DFT results

Crystal  Symmetry  System  Functional  Volume [Å³/atom]  experimental value
spinel Lu<sub>2</sub>MnS<sub>4</sub>  -  -  DFT (r2SCAN)  23.1  volume = 23.26 Å³/atom (diffraction)
Zr<sub>3</sub>Cu<sub>4</sub>Ge<sub>4</sub>  Immm  -  DFT (PBE)  16.0  -
Ti2MoAl  Fm-3m  -  DFT (r2SCAN)  15.9  -
K<sub>2</sub>Au<sub>2</sub>SnS<sub>4</sub>  Fddd  -  DFT (r2SCAN)  27.2  K2Au2SnS4 (P-1): volume = 26.85 Å³/atom (diffraction)
Tl<sub>2</sub>PS<sub>3</sub>  P-1  spin-restricted  r2SCAN+rVV10  26.0  Tl2PS3 (Pbca): volume = 25.91 Å³/atom (diffraction)
Na<sub>3</sub>BO<sub>3</sub>  P-1  -  DFT (PBEsol)  11.9  Na3BO3 (P21/c): volume = 12.18 Å³/atom (diffraction)
La2CrN3  Immm  -  DFT (r2SCAN)  15.3  -
ReO3  P6322  -  DFT (PBE)  11.6  ReO3 (Pm-3m): volume = 13.02 Å³/atom (diffraction)
K<sub>3</sub>CrO<sub>8</sub>  I-42m  -  DFT (PBE)  15.1  volume = 14.14 Å³/atom (173 K, diffraction)
FePd<sub>2</sub>Be<sub>3</sub>  P4/mmm  -  DFT (r2SCAN)  10.7  -
Fe<sub>2</sub>NiIrPt  Cm  -  DFT (r2SCAN)  13.1  -
As<sub>2</sub>O<sub>3</sub>  P-3m1  -  DFT (PBE)  11.9  As2O3 (P21/c): volume = 15.30 Å³/atom (diffraction)
Cr<sub>2</sub>O<sub>3</sub>Cl<sub>3</sub>  Cc  -  r2SCAN+rVV10  19.2  -
PdUO<sub>4</sub>  P2<sub>1</sub>/c  -  DFT (r2SCAN)  13.8  -
Mo<sub>3</sub>SbTe<sub>5</sub>  P-3m1  -  r2SCAN+D4  25.9  -
Cs<sub>3</sub>HgCd<sub>2</sub>As<sub>3</sub>  P-62m  -  HSEsol  33.8  -